DFT results

compound	space group	case	functional	Gibbs free energy relative to the stable Pourbaix phases at 1.23 V and pH 13 [eV/atom]	fraction of atoms, not counting oxygen and hydrogen, that pass into solution or the gas phase at pH 13 and a potential of 1.23 V [%]	PBR based on oxygen-containing solid products (pH 13, 1.23 V)
CoMn2O6H	#4	pH: 13	a Pourbaix diagram (r2SCAN+rVV10, with tabulated energies of ions and oxides)	0.01	0.0	1.0